{"formula": "magnesium cadmium zinc telluride (Mg2Cd2ZnTe5)", "sg": "Cm, monoclinic", "case": "Sb replacing Te (Sb_{Te}) (site 1 of 5), 1 out of 15", "xc": "MVS", "largest single-site spin moment (m_max) [Bohr magnetons]": 0.265}
{"formula": "Li2SrAsH", "sg": "Cmcm, orthorhombic", "case": "neutral missing Sr atom (V_{Sr}), simulation box of 40 atoms", "xc": "LDA", "largest single-site spin moment (m_max) [Bohr magnetons]": 0.025}
{"formula": "cesium yttrium manganese bromide (CsYMnBr6)", "sg": "P312, trigonal", "xc": "r²SCAN", "largest single-site spin moment (m_max) [Bohr magnetons]": 4.622}
{"formula": "Cs2LiFeCl6", "case": "(110) film, about 14 Å thick, with Br for the outermost Cl", "xc": "PBEsol", "largest single-site spin moment (m_max) [Bohr magnetons]": 3.832}
{"formula": "magnesium manganese hafnium selenide (MgMnHfSe4)", "sg": "Imma, orthorhombic", "xc": "PBEsol", "largest single-site spin moment (m_max) [Bohr magnetons]": 4.212}
{"formula": "titanium chromium nitride (Ti3CrN4)", "sg": "Pmmm, orthorhombic", "case": "neutral missing N atom (V_{N}) (site 3 of 3), simulation box of 32 atoms", "xc": "HSE06", "largest single-site spin moment (m_max) [Bohr magnetons]": 2.555}
{"formula": "NaNiO2 (sodium nickelate)", "sg": "P2_1/c, monoclinic", "case": "(010) face, d_slab = 9.0 Å", "xc": "HSE06", "largest single-site spin moment (m_max) [Bohr magnetons]": 1.595}
{"formula": "copper niobium oxide (Cu3Nb2O8)", "sg": "P-1, triclinic", "experimental value": "ordered moment 0.69 μB (triclinic, polar helicoidal magnetic phase, powder, for Cu, 1.6 K)", "xc": "HSE06", "remark": "not the ground state", "largest single-site spin moment (m_max) [Bohr magnetons]": 0.761}
{"formula": "CuSiO3 (copper metasilicate)", "sg": "P2_1/m, monoclinic", "xc": "r²SCAN+rVV10", "remark": "not the ground state", "largest single-site spin moment (m_max) [Bohr magnetons]": 0.696}
{"formula": "K2TiF5", "sg": "Immm", "case": "(100) surface, 4.0 Å film", "xc": "r²SCAN", "largest single-site spin moment (m_max) [Bohr magnetons]": 0.730}
{"formula": "CuCrS2 (copper chromium disulfide)", "sg": "R3m, rhombohedral", "case": "(11-20) face, d_slab = 5.2 Å", "xc": "PBEsol", "largest single-site spin moment (m_max) [Bohr magnetons]": 2.835}
{"formula": "barium copper tungsten oxide (Ba2CuWO6)", "sg": "I4/mmm, tetragonal", "xc": "optPBE-vdW", "remark": "doubtful: the moment doesn't fit the electron count, so bands are partly filled on this k-mesh", "largest single-site spin moment (m_max) [Bohr magnetons]": 0.582}
{"formula": "NaMnCl3", "sg": "R-3", "xc": "vdW-DF", "largest single-site spin moment (m_max) [Bohr magnetons]": 4.495}
{"formula": "(11-20) intermetallic Ru2Co3Ni surface", "sg": "P3m1, trigonal", "case": "d_slab = 7.8 Å", "xc": "HSEsol", "largest single-site spin moment (m_max) [Bohr magnetons]": 2.159}
{"formula": "lithium osmium chloride (LiOsCl6)", "sg": "C2/m, monoclinic", "xc": "LDA", "largest single-site spin moment (m_max) [Bohr magnetons]": 1.524}
{"formula": "magnesium scandium manganese sulfide (Mg2Sc2MnS6)", "case": "(110)-cut slab, ca. 10 Å thick, in the ordered crystal's own setting, outermost S sites occupied by O", "xc": "HISS", "remark": "doubtful: the result may have an error that comes from the set-up or the analysis", "largest single-site spin moment (m_max) [Bohr magnetons]": 4.282}
{"formula": "ScAlO3 perovskite", "sg": "Pnma", "case": "Mo substituting for Al, 1 in 8", "xc": "HSE06", "remark": "doubtful: two programs disagree under PBEsol", "largest single-site spin moment (m_max) [Bohr magnetons]": 1.777}
{"formula": "Rb3NiF7", "sg": "P4/mbm", "case": "O substituting for F (6-fold site), 1 in 28", "xc": "r²SCAN", "remark": "doubtful: two programs disagree under PBEsol", "largest single-site spin moment (m_max) [Bohr magnetons]": 1.382}
{"formula": "Bi2Se3O10", "sg": "C2/c, monoclinic", "case": "As replacing O (As_{O}) (site 4 of 5), 1 out of 20", "xc": "PBEsol", "remark": "doubtful: the result may have an error that comes from the set-up or the analysis", "largest single-site spin moment (m_max) [Bohr magnetons]": 0.183}
{"formula": "potassium yttrium ruthenium hydride (KYRuH6)", "sg": "F-43m, cubic", "case": "neutral Y-on-Ru antisite defect (Y_{Ru}), simulation box of 72 atoms", "xc": "HSE06", "remark": "doubtful: two programs disagree under PBEsol", "largest single-site spin moment (m_max) [Bohr magnetons]": 0.141}
{"formula": "cesium tin gallium fluoride (CsSnGaF6)", "sg": "P1, triclinic", "case": "neutral missing F atom (V_{F}) (site 1 of 6), simulation box of 27 atoms", "xc": "HISS", "remark": "doubtful: differences from other cells or methods may come from unequal k-meshes, smearings or other settings", "largest single-site spin moment (m_max) [Bohr magnetons]": 0.109}
{"formula": "Cs2IrOCl5", "sg": "Cmcm, orthorhombic", "xc": "PBEsol", "largest single-site spin moment (m_max) [Bohr magnetons]": 0.782}
{"formula": "rubidium rhodium oxide (Rb4RhO4)", "sg": "C2/m, monoclinic", "xc": "M06-SX", "largest single-site spin moment (m_max) [Bohr magnetons]": 1.778, "50th-percentile optical transition energy [eV]": 8.488}
{"formula": "magnesium vanadium oxide (MgVO2)", "sg": "I4_1/amd, tetragonal", "xc": "BLYP", "largest single-site spin moment (m_max) [Bohr magnetons]": 2.340}